r2SCAN + harmonic transition-state theory run on a Si dangling bond (backed by two O and one Si) near the interface of SiO2 on Si(110), 1.4 Å into the amorphous SiO2 from interface 1, total charge 0, reaction: Si-H + HF → Si-F + H2 (remark: one path at one site in one model; only H's modes are counted; no tunnelling; not checked against measurements) finished: kinetic isotope effect on the forward rate, hydrogen over deuterium (at 125 °C) = 3.6, kinetic isotope effect on the forward rate, hydrogen over deuterium (at 400 °C) = 2.4
LAK with a full core hole on r2SCAN geometries run on a-In–Ga–Zn–O with cation ratio In:Ga:Zn = 1:3:6, O atom (neighbours Zn at 1.86 Å (which has 3 O), Ga at 1.89 Å (4 O), Zn at 1.95 Å (3 O), Zn at 2.17 Å (3 O); 2.7 Å from the defect) at an O vacancy (charge 0; the missing O was bonded to 1 Ga and 2 Zn; nearest metals Zn at 1.6 Å, Ga at 1.6 Å, Zn at 2.2 Å, Zn at 2.6 Å and Ga at 3.3 Å), 1 eV broadening, energy scale calibrated to ZnO's measured peak (remark: not checked against measurements; a learned potential made the glass) finished: peak cross-section of the O K-edge absorption (1st of 2 peaks) = 1.11 Mb, peak cross-section of the O K-edge absorption (2nd of 2 peaks) = 0.47 Mb
RPBE run on Heusler LiIrGa₂ finished: lattice constant a = 6.1426 Å; vs measured: a = 6.032 Å (295 K, powder X-ray diffraction)
r²SCAN run on ZrO₂ (polar orthorhombic, Pca2_1) co-doped with Y on 6.25% and Ce on 3.12% of cation sites, with charge-compensating vacancies on 1.56% of the O sublattice, stress-free, one quasi-random Zr29Y2CeO63 cell finished: lattice constant a = 5.300 Å, lattice constant b = 5.100 Å, lattice constant c = 5.136 Å
r2SCAN with a full core hole run on non-crystalline InGaZnO₄, O atom (neighbours Zn at 1.92 Å (which has 4 O), In at 2.08 Å (5 O), In at 2.08 Å (5 O); 3.91 Å from the defect) at an O vacancy (charge 0; the missing O was bonded to 2 In and 2 Zn; nearest metals In at 1.4 Å, Zn at 1.8 Å, In at 2.4 Å, Zn at 2.8 Å and In at 3.8 Å), 1 eV broadening, energy scale calibrated to ZnO's measured peak (remark: not checked against measurements; a learned potential made the glass) finished: peak cross-section of the O K-edge absorption (1st of 3 peaks) = 0.91 Mb, peak cross-section of the O K-edge absorption (2nd of 3 peaks) = 0.81 Mb, peak cross-section of the O K-edge absorption (3rd of 3 peaks) = 0.63 Mb
HSE06 on r2SCAN geometries run on amorphous In-Zn-O with In:Zn = 1:1, O atom (bonded to 2 In and 2 Zn; 3.19 Å from the defect) at interstitial H (charge -1; as a hydroxyl; nearest metals Zn at 2.5 Å, Zn at 2.5 Å, Zn at 2.6 Å, In at 2.6 Å and In at 2.6 Å) (remark: such values missed their lab check; a learned potential made the glass; metals trap two of the electrons, and in HSE06 such forms are almost never as stable as charge +1) finished: quadrupole coupling C_Q of ¹⁷O = -1.22 MHz
RPBE//r2SCAN+rVV10 run on Si(100)-(2×1), with one H on each dimer atom, etch step (*Si)2(*SiH)SiF + F(g) → (*Si)2SiF2 + *SiH• (F• breaking the Si-Si dimer bond), 1.18 nm² cell (remark: not checked against measurements) finished: reaction energy (from the separated reactants to the product) = -3.58 eV
B3LYP-D4/C-PCM run on third activated complex formed as the H₂PO₄⁻ ion breaks the Si–N bond of Si(NH₂)₂(OH)-NHSiH₃ (a cluster mimicking silicon nitride) in aqueous solution, 3 further explicit waters, etchant at 1 mol/L, associative path; at this point: Si-N breaks (remark: the vibrations don't confirm a saddle) finished: Si-N distance (bond to the leaving group) = 2.878 Å, magnitude of the imaginary frequency = 24 cm-1
HSE run on cubic yttrium oxide in Ia-3, #206, F_O defect, charge 0, spin 1/2, about C1 symmetry, nucleus: Y with 6 O at 2.28 to 2.34 Å, 3.71 Å from the atom with the most spin (remark: hardly checked against measurements for such a metal; this charge is never the stable one; the orbital term is left out, and may be large; the isotropic part lacks core polarization) finished: isotropic ⁸⁹Y hyperfine coupling a = -26.2 MHz, axial ⁸⁹Y hyperfine coupling b (A∥ = a + 2b) = -1.40 MHz
r2SCAN+rVV10 run on one adsorbed rhodium atom at a step with a triangular microfacet (B type) on the (0001) surface of ruthenium (remark: the program warned about an electronic state; the slab's magnetism may be an artefact) finished: energy at the step's foot relative to the terrace = -0.692 eV
HSE run on V_O with 2 added H near the a-Al₂O₃/a-InGaZn₄O₇ interface, 6.4 Å into the amorphous InGaZn4O7 from interface 1 (remark: one site in one model; the passivant doesn't stay bonded at the defect; a nearby site is lower; a lower state of another sort isn't counted; includes a wider rearrangement of the stack; not checked against measurements) finished: binding energy (positive if bound) relative to 2 separate atoms of interstitial H 6.9 Å into the amorphous InGaZn4O7 (Fermi level at the CBM of amorphous InGaZn4O7) = -0.19 eV
scalar-relativistic Hartree-Fock run on an isolated pair of neutral H and Pt atoms, lowest electronic state found, head-on collision, by centre-of-mass energy (remark: not checked against measurements) finished: distance of closest approach (at 300 eV) = 0.375 Å, distance of closest approach (at 1000 eV) = 0.2251 Å, distance of closest approach (at 3000 eV) = 0.1313 Å
PBEsol ΔSCF on r2SCAN+rVV10 geometries run on dried a-SiO₂ slab with a free OH coverage of 1.4 nm⁻² and strained Si exposed at the surface, O atom (bonded to C and Hf, and to Si of the surface) of intact adsorbed Hf(MeCp)2Me(OMe), coverage 0.69 per nm² (remark: not checked against measurements; one small patch, and a learned potential made the glass; the surface is metastable, as it has a lower form) finished: core-level O 1s binding-energy shift (relative to O bonded to C and Hf in gaseous Hf(MeCp)2Me(OMe)) = 1.83 eV
r2SCAN+rVV10 run on unsupported 12-cation-layer ZrO₂ (100) slab cleaved from the antipolar Pbca phase, indexed on a 10.1 × 5.3 × 5.1 Å cell, bare (remark: not checked against measurements) finished: mean bond length of O bound to 2 cations (at the surface) = 1.99 Å, mean Bader charge of O bound to 2 cations (at the surface) = -1.23 e, mean bond length of O bound to 4 cations (at the surface) = 2.23 Å, mean Bader charge of O bound to 4 cations (at the surface) = -1.37 e
HSE06 (partly with r2SCAN force constants) + T-matrix and Boltzmann transport run on wurtzite beryllium oxide in P6₃mc, #186, Cr_Be defect, charge -1, 5 unpaired electrons, no free-carrier scattering, 1e20 defects/cm³, averaged over directions (remark: the same calculation in r2SCAN missed its lab check on dopants that give free carriers; the defect's scattering is probably a little low; leaves out scattering by the defect's spin or reorientation) finished: reduction of the lattice thermal conductivity at 300 K = 59 %, added thermal resistivity at 300 K = 3.7 m K/kW
RPBE//rev-vdW-DF2 run on decomposition step of surface-bound cyclic CH(O)CH₂CHCHCHCH₂CH₂CH to cyclic CH(O)CH₂CHCHCHCHCH₂CH plus adsorbed H on Cu(111) finished: activation barrier from the adsorbed reactant = 0.79 eV